Simulation summary

## delafossite CuScO2 (space group R-3m)
MACE-MPA-0+D3(BJ) (machine-learned potential) results
volume: 12.8 Å³ per atom
measured: volume 12.75 Å³/atom (diffraction)

## Al1 B1 Mn1 (space group C2/m)
PET-OMat-S (machine-learned potential) results
volume: 10.5 Å³ per atom